Calculated properties

We ran r²SCANh on ordered Ba<sub>0.125</sub>Ca<sub>0.875</sub>Ti<sub>2</sub>O<sub>5</sub> (Fmm2) and found that its computed bandgap energy is 4.51 eV. When Ba<sub>2</sub>OBr<sub>2</sub> (Ibam) is calculated with HSE06 hybrid DFT, the computed bandgap energy is 4.62 eV. We ran r2SCAN meta-GGA on BiCuTe<sub>2</sub> (Pnma) and found that its computed bandgap energy is 0.41 eV. When 1T-PtSe<sub>2</sub> (P-3m1) is calculated with HSE06 hybrid DFT, the computed bandgap energy is 0.17 eV. As measured, PtSe2 (1T, P-3m1) has a band gap of 0.62 eV (film, bilayer, scanning tunneling spectroscopy). We ran G0W0 with spin-orbit coupling on Hf3ZrO8 (P-1) and found that its computed bandgap energy is 5.97 eV. We ran r2SCAN meta-GGA on CsGdMgTe3 (Cmcm) and found that its computed bandgap energy is 1.97 eV. When Ag3PTe4 (I-42m) (no spin) is calculated with r²SCAN+rVV10, the computed bandgap energy is 0.13 eV. We ran HSE06 hybrid DFT on Ba7BiNb4V4O24 (P1) and found that its computed bandgap energy is 0.76 eV. When ZrAgIn (F-43m) is calculated with HSE06 hybrid DFT, the computed bandgap energy is 0.13 eV. We ran HSE06 hybrid DFT on CaSc<sub>2</sub>O<sub>4</sub> (Cmcm) and found that its computed bandgap energy is 4.49 eV. When CuTi<sub>16</sub>Sn<sub>3</sub>O<sub>40</sub> (P1) is calculated with HSE06 hybrid DFT, the computed bandgap energy is 0.00 eV. We ran r²SCANh on In2AsP (P-4m2) and found that its computed bandgap energy is 0.99 eV. When AlTeI (Pnnm) is calculated with HSE06 hybrid DFT, the computed bandgap energy is 3.06 eV. When Li<sub>2</sub>Ti<sub>6</sub>O<sub>13</sub> (C2/m) is calculated with HSE06 hybrid DFT, the computed bandgap energy is 4.69 eV. Experimentally, it has a band gap of 3.52 eV (powder). We ran GW (G0W0@r²SCAN) on K<sub>2</sub>P (R-3m) and found that its computed bandgap energy is 0.88 eV. When mullite-type Bi<sub>2</sub>Al<sub>4</sub>O<sub>9</sub> (start: r²SCAN) is calculated with GW (G0W0@r²SCAN), the computed bandgap energy is 4.87 eV. We ran HSE06 hybrid DFT on MgZrN<sub>2</sub> (I4<sub>1</sub>/amd) and found that its computed bandgap energy is 1.61 eV. We ran r²SCAN+rVV10 on Sn24Ge7WTe32 (R3m) and found that its computed bandgap energy is 0.00 eV. We ran HSE06 hybrid DFT on Sr<sub>2</sub>AuP (P2<sub>1</sub>/m) and found that its computed bandgap energy is 1.24 eV. We ran r2SCAN meta-GGA on Tl2NpF6 (C2/c) and found that its computed bandgap energy is 1.62 eV. When chalcopyrite CuAlTe<sub>2</sub> is calculated with an optimally tuned hybrid with spin-orbit coupling, the computed bandgap energy is 2.15 eV. In experiments on it, the band gap is 2.06 eV. When CdSe (P6<sub>3</sub>mc) is calculated with G0W0 with spin-orbit coupling, the computed bandgap energy is 1.57 eV. Experiment gives CdSe (phase not stated) a band gap of 1.8 eV (bulk value). We ran r2SCAN meta-GGA on Sr<sub>2</sub>Au<sub>3</sub>Sb (Fmmm) and found that its computed bandgap energy is 0.00 eV. When ZnTe (F-43m) is calculated with DD-RSH-CAM with spin-orbit coupling, the computed bandgap energy is 2.50 eV. In the lab, ZnTe (F-43m) shows a band gap of 2.26 eV (298 K). We ran r2SCAN meta-GGA on ordered CdGe<sub>0.5</sub>Si<sub>0.5</sub>As<sub>2</sub> (I-4) and found that its computed bandgap energy is 0.59 eV. We ran HSE06 hybrid DFT on Ca<sub>3</sub>Ga<sub>4</sub>O<sub>9</sub> (P-1) and found that its computed bandgap energy is 4.69 eV. We ran an optimally tuned hybrid with spin-orbit coupling on La17Bi6ScO36 (P1) and found that its computed bandgap energy is 4.13 eV. We ran r2SCAN meta-GGA on Pu<sub>2</sub>Cu<sub>7</sub> (Cmcm) and found that its computed bandgap energy is 0.00 eV. We ran HSE06 hybrid DFT on ordered Ge<sub>0.5</sub>Si<sub>0.5</sub>S<sub>2</sub> (I-4) and found that its computed bandgap energy is 3.58 eV. We ran HSE06 hybrid DFT on Y2GeP (Cmcm) and found that its computed bandgap energy is 0.00 eV. We ran r2SCAN meta-GGA on Ni<sub>5</sub>Si (Cmmm) and found that its computed bandgap energy is 0.00 eV. When ordered W<sub>0.625</sub>Mo<sub>0.375</sub> (P4/mmm) is calculated with r2SCAN meta-GGA, the computed bandgap energy is 0.00 eV.